DFT results

With HSEsol, we obtain for neutral v(S) in a sheet of InGaSSe (36-site supercell) a calculated largest gap near EF of 1.637 eV and a calculated HOMO-LUMO gap of 1.637 eV.

With r²SCAN+D4, we obtain for neutral v(Cd) in MgCdZnO₃ [P3m1] (24-site supercell) a calculated largest gap near EF of 2.055 eV and a calculated HOMO-LUMO gap of 0.000 eV.

With HSE06@PBE, we obtain for neutral v(O) (site 1 of 2) in NaO [P-62m] (36-site supercell) a calculated largest gap near EF of 3.972 eV and a calculated HOMO-LUMO gap of 3.972 eV.

With LDA, we obtain for Ga3Al4As7 [Cm] a calculated largest gap near EF of 0.629 eV and a calculated HOMO-LUMO gap of 0.629 eV.

Calculations on Ge(Ga) (4-fold site) in β-Ga₂O₃ [C2/m] (doped with 25% germanium) with r2SCAN yield a calculated largest gap near EF of 1.404 eV and a calculated HOMO-LUMO gap of 0.000 eV. In experiments on undoped Ga2O3 (C2/m), the band gap is 4.8 eV (approximate).

Calculations on Si(P) (site 1 of 2) in SnP₂O₆ [R3] (doped with 25% silicon) with HSE06@PBE (remark: doubtful) yield a calculated largest gap near EF of 1.533 eV.

Calculations on Ba₃AlAs₃ [Cmce] with PBEsol+D3(BJ) yield a calculated largest gap near EF of 0.526 eV and a calculated HOMO-LUMO gap of 0.526 eV.

With rev-vdW-DF2, we obtain for Hf₃S₄Se₂ [Cm] a calculated largest gap near EF of 0.678 eV and a calculated HOMO-LUMO gap of 0.678 eV.

With r²SCANh, we obtain for neutral Seᵢ in WMoSe₄ [C2/m] (24-site supercell) (remark: doubtful: the cells may differ in a second way, such as a distortion that only some of them made, so their differences needn't come from the stated change) a calculated largest gap near EF of 1.208 eV and a calculated HOMO-LUMO gap of 1.208 eV. As measured, Mo0.5W0.5Se2 (monolayer, P63/mmc) has an optical gap of 1.63 eV (monolayer, 12 K, photoluminescence).

With HSE06, we obtain for Al₇P₆As [Cm] a calculated largest gap near EF of 2.227 eV and a calculated HOMO-LUMO gap of 2.227 eV.

With LDA, we obtain for N(O) (next to 2 Mg and 2 Ti) in MgZrTiO₅ [Amm2] (doped with 5% nitrogen) a calculated largest gap near EF of 1.775 eV and a calculated HOMO-LUMO gap of 0.474 eV.

Calculations on Cl(F) in α-CsHF₂ (on 1 of 16 sublattice sites) with PBEsol0 yield a calculated largest gap near EF of 7.898 eV and a calculated HOMO-LUMO gap of 7.898 eV.

Calculations on Ge₅Si₇ [P1] with GFN1-xTB (tight binding) yield a calculated largest gap near EF of 0.299 eV and a calculated HOMO-LUMO gap of 0.299 eV.

Calculations on F(O) (site 1 of 3) in SeO₂ [Pmc2₁] (on 1 of 16 sublattice sites) with PBE+D3(BJ) (remark: doubtful: the moment doesn't fit the electron count, so bands are partly filled on this k-mesh) yield a calculated largest gap near EF of 2.179 eV and a calculated HOMO-LUMO gap of 0.000 eV.

Calculations on laffittite (AgHgAsS₃) with PBE yield a calculated largest gap near EF of 1.364 eV and a calculated HOMO-LUMO gap of 1.364 eV. Experiment gives AgHgAsS3 (Cc) a band gap of 1.9 eV (powder).

Calculations on N substituting for O (site 3 of 4) in TiSiO4 [P21] (4.17% N) with HSE03 yield a calculated largest gap near EF of 2.501 eV, a calculated HOMO-LUMO gap of 2.079 eV, a total magnetic moment per cell of 1 μB and a maximum spin magnetic moment on a single atom of 0.543 μB.

Calculations on N(O) in stishovite (SiO₂) [P4₂/mnm] (doped with 25% nitrogen) with PW91 yield a calculated largest gap near EF of 3.649 eV and a calculated HOMO-LUMO gap of 0.000 eV. When undoped SiO2 (P42/mnm) is measured, the optical gap is 8.75 eV (single crystal, 290 K, optical absorption threshold).

Calculations on Cd(Ga) (site 1 of 4) in a sheet of In₂Ga₄SeS₅ (on 1 of 12 sublattice sites) with PBEsol yield a calculated largest gap near EF of 1.066 eV and a calculated HOMO-LUMO gap of 0.207 eV.

With HSE06@PBE, we obtain for a neutral Te vacancy (site 3 of 4) in a sheet of BiSbSeTe2 (20-atom cell) a calculated largest gap near EF of 0.684 eV and a calculated HOMO-LUMO gap of 0.684 eV.

Calculations on Bi substituting for Si in zinc-blende SiGe [F-43m] (3.7% Bi) with PBE yield a calculated largest gap near EF of 0.411 eV and a calculated HOMO-LUMO gap of 0.000 eV. Measurements on Si0.5Ge0.5 (alloy, amorphous) find an optical gap of 1.45 eV (film, hydrogenated a-Si,Ge:H, about 50 at.% Ge, glow discharge, Tauc plot).

With AM05, we obtain for Li₂TaNbO₆ [R3] a calculated largest gap near EF of 4.082 eV and a calculated HOMO-LUMO gap of 4.082 eV.

With HSE06, we obtain for Sb(Zn) (site 2 of 5) in Zn₅STe₄ [R3m] (on 1 of 20 sublattice sites) (remark: doubtful) a calculated largest gap near EF of 0.888 eV.

With PBEsol, we obtain for Si substituting for As (site 2 of 6) in GaAlAs2 [Cm] (5.56% Si) a calculated largest gap near EF of 0.769 eV and a calculated HOMO-LUMO gap of 0.000 eV.

Calculations on neutral Liᵢ in WS₂ [P6₃/mmc] (24-site supercell) with PBE+D3(BJ) yield a calculated largest gap near EF of 0.820 eV and a calculated HOMO-LUMO gap of 0.000 eV. Experimentally, WS2 (layered van der Waals crystal, P63/mmc) has a band gap of 1.4 eV (300 K, ionic liquid-gated ambipolar transistor transfer curves).